DFT results

According to PET-OMat-S (machine-learned potential), Co3Pt3Cu [R3m] has a G_Hill of 86.40 GPa, a VRH Young's modulus of 225.1 GPa, a C11 of 353.7 GPa, a C12 of 141.1 GPa, a C13 of 106.2 GPa and a C33 of 304.2 GPa.

According to MACE-MPA-0 (machine-learned potential), NbVIr6 [P-6m2] has a G_Hill of 168.0 GPa, a VRH Young's modulus of 432.6 GPa, a maximum phonon frequency at Γ (simulation cell) of 205.5 cm⁻¹, a mixing energy relative to VIr3 and NbIr3 in the P63/mmc structure of 39.40 meV atom⁻¹, an isotropic Poisson ratio (VRH) of 0.287 and a polycrystalline longitudinal sound velocity of 5.531 km/s.

According to SevenNet-l3i5 (machine-learned potential), K3Ba6Bi2SbO3 [C2/m] has a G_Hill of 15.90 GPa, a VRH Young's modulus of 41.56 GPa, a maximum phonon frequency at Γ (simulation cell) of 241.3 cm⁻¹, a mixing energy relative to KBa2BiO and KBa2SbO in the P4/mmm structure of 0.184 meV atom⁻¹, an isotropic Poisson ratio (VRH) of 0.307 and a polycrystalline longitudinal sound velocity of 3.287 km/s.

At the MACE-MPA-0 (machine-learned potential) level, HgHfTiAg [Cmm2] shows a G_Hill of 34.26 GPa, a VRH Young's modulus of 91.18 GPa, a C11 of 145.0 GPa, a C12 of 53.06 GPa, a C13 of 79.58 GPa and a C33 of 98.18 GPa.

According to PET-OMat-S (machine-learned potential), LaNiAgSi2 [P4/nmm] has a G_Hill of 60.66 GPa, a VRH Young's modulus of 153.0 GPa, a C11 of 181.2 GPa, a C12 of 59.35 GPa, a C13 of 76.10 GPa and a C33 of 175.6 GPa.

According to PET-OMat-S (machine-learned potential), Cr4AgZnTe5Se3 [Cm] has a G_Hill of 19.51 GPa, a VRH Young's modulus of 52.49 GPa, a maximum phonon frequency at Γ (simulation cell) of 253.3 cm⁻¹, a mixing energy relative to Cr4AgZnTe8 and Cr4AgZnSe8 in the F-43m structure of 17.55 meV atom⁻¹, an isotropic Poisson ratio (VRH) of 0.345 and a polycrystalline longitudinal sound velocity of 3.706 km/s.

According to MACE-MPA-0 (machine-learned potential), NbVMo2B4 [Amm2] has a G_Hill of 195.0 GPa, a VRH Young's modulus of 486.0 GPa, an isotropic Poisson ratio (VRH) of 0.246, a polycrystalline longitudinal sound velocity of 8.730 km/s, a vt (polycrystal) of 5.066 km/s and a Debye characteristic temperature from elastic data of 767.9 K.

At the LDA level, Ge3Te4 [R-3m] shows a G_Hill of 12.94 GPa, a VRH Young's modulus of 35.21 GPa, a C11 of 71.71 GPa, a C12 of 43.97 GPa, a C13 of 28.63 GPa and a C33 of 47.83 GPa.

According to PET-OMat-S+D3(BJ) (machine-learned potential), NbIrCuAl [F-43m] has a G_Hill of 38.74 GPa, a VRH Young's modulus of 109.6 GPa, a C11 of 227.4 GPa, a C12 of 208.0 GPa, a C44 of 87.97 GPa and an isotropic Poisson ratio (VRH) of 0.415.

At the PBEsol level, Ag2SnTe3 [Cmc21] shows a G_Hill of 12.76 GPa, a VRH Young's modulus of 34.94 GPa, an isotropic Poisson ratio (VRH) of 0.369, a polycrystalline longitudinal sound velocity of 3.169 km/s, a vt (polycrystal) of 1.444 km/s and a Debye characteristic temperature from elastic data of 151.9 K.

At the PET-OMat-S (machine-learned potential) level, SrNiGa3 [I4mm] shows a G_Hill of 27.33 GPa, a VRH Young's modulus of 71.39 GPa, a C11 of 100.2 GPa, a C12 of 27.73 GPa, a C13 of 51.36 GPa and a C33 of 93.75 GPa.

At the MACE-MPA-0 (machine-learned potential) level, Li4SnO4 [Cmcm] shows a G_Hill of 41.71 GPa, a VRH Young's modulus of 106.3 GPa, a maximum phonon frequency at Γ (simulation cell) of 632.6 cm⁻¹, an isotropic Poisson ratio (VRH) of 0.275, a polycrystalline longitudinal sound velocity of 6.173 km/s and a vt (polycrystal) of 3.440 km/s.

At the PET-OMat-S (machine-learned potential) level, Rh4Ni3PtGe4 [P-43m] shows a G_Hill of 54.22 GPa, a VRH Young's modulus of 146.1 GPa, a maximum phonon frequency at Γ (simulation cell) of 281.4 cm⁻¹, a mixing energy relative to RhPtGe and RhNiGe in the F-43m structure of 9.283 meV atom⁻¹, an isotropic Poisson ratio (VRH) of 0.348 and a polycrystalline longitudinal sound velocity of 4.870 km/s.

According to PET-OMAD-S (machine-learned potential), HfRuSi [Pnma] has a G_Hill of 88.01 GPa, a VRH Young's modulus of 228.2 GPa, an isotropic Poisson ratio (VRH) of 0.296, a polycrystalline longitudinal sound velocity of 5.255 km/s, a vt (polycrystal) of 2.827 km/s and a Debye characteristic temperature from elastic data of 377.2 K.

According to PET-OMAD-S (machine-learned potential), BaAu2SnSb [I-4m2] has a G_Hill of 21.00 GPa, a VRH Young's modulus of 57.06 GPa, a C11 of 86.13 GPa, a C12 of 53.76 GPa, a C13 of 58.80 GPa and a C33 of 90.29 GPa.

According to EAM (force field), WPd3 [Pmmn] has a G_Hill of 37.56 GPa, a VRH Young's modulus of 105.3 GPa, an isotropic Poisson ratio (VRH) of 0.402, a polycrystalline longitudinal sound velocity of 4.169 km/s, a vt (polycrystal) of 1.686 km/s and a Debye characteristic temperature from elastic data of 226.5 K.

At the PET-OMat-S (machine-learned potential) level, Mo4Cr3 [I4/mmm] shows a G_Hill of 96.98 GPa, a VRH Young's modulus of 255.7 GPa, a C11 of 409.1 GPa, a C12 of 137.2 GPa, a C13 of 150.4 GPa and a C33 of 413.3 GPa.

At the SevenNet-l3i5 (machine-learned potential) level, La2Fe2CoPtB4 [C222] shows a G_Hill of 49.44 GPa, a VRH Young's modulus of 128.8 GPa, a maximum phonon frequency at Γ (simulation cell) of 603.3 cm⁻¹, a mixing energy relative to LaFeCoB2 and LaFePtB2 in the I-4m2 structure of -8.339 meV atom⁻¹, an isotropic Poisson ratio (VRH) of 0.303 and a polycrystalline longitudinal sound velocity of 4.737 km/s.

At the MACE-MPA-0 (machine-learned potential) level, YPt5Al2 [I4/mmm] shows a G_Hill of 68.85 GPa, a VRH Young's modulus of 183.6 GPa, a C11 of 267.5 GPa, a C12 of 138.7 GPa, a C13 of 146.8 GPa and a C33 of 249.1 GPa.

Measurements on AlSb (F-43m) find a shear modulus of 31.9 GPa. Measurements on AlSb (zincblende, F-43m) find a Young's modulus of 79.4 GPa (isotropic polycrystal average). According to PET-OMAD-S+D3(BJ) (machine-learned potential), wurtzite AlSb has a G_Hill of 27.51 GPa, a VRH Young's modulus of 70.66 GPa, a C11 of 94.77 GPa, a C12 of 39.69 GPa, a C13 of 29.59 GPa and a C33 of 103.9 GPa.

According to HSE06, K2TeI4 [I4/mmm] has a G_Hill of 3.68 GPa, a VRH Young's modulus of 9.54 GPa, a C11 of 21.02 GPa, a C12 of 3.90 GPa, a C13 of 2.36 GPa and a C33 of 13.25 GPa.

According to PET-MAD-S 1.6 (machine-learned potential), CaRuGa2 [R-3m] has a G_Hill of 32.01 GPa, a VRH Young's modulus of 83.78 GPa, a C11 of 171.3 GPa, a C12 of 80.12 GPa, a C13 of 29.98 GPa and a C33 of 89.44 GPa.

At the PET-OMAD-S (machine-learned potential) level, Ba3Zn2SnPb3 [Cm] shows a G_Hill of 16.48 GPa, a VRH Young's modulus of 40.98 GPa, a maximum phonon frequency at Γ (simulation cell) of 146.3 cm⁻¹, an isotropic Poisson ratio (VRH) of 0.243, a polycrystalline longitudinal sound velocity of 2.538 km/s and a vt (polycrystal) of 1.478 km/s.

According to SevenNet-0 (machine-learned potential), Ce2GdMn6Si6 [Fmmm] has a G_Hill of 45.07 GPa, a VRH Young's modulus of 120.7 GPa, a maximum phonon frequency at Γ (simulation cell) of 377.4 cm⁻¹, a mixing energy relative to GdMn2Si2 and CeMn2Si2 in the I4/mmm structure of 1.696 meV atom⁻¹, an isotropic Poisson ratio (VRH) of 0.339 and a polycrystalline longitudinal sound velocity of 5.358 km/s.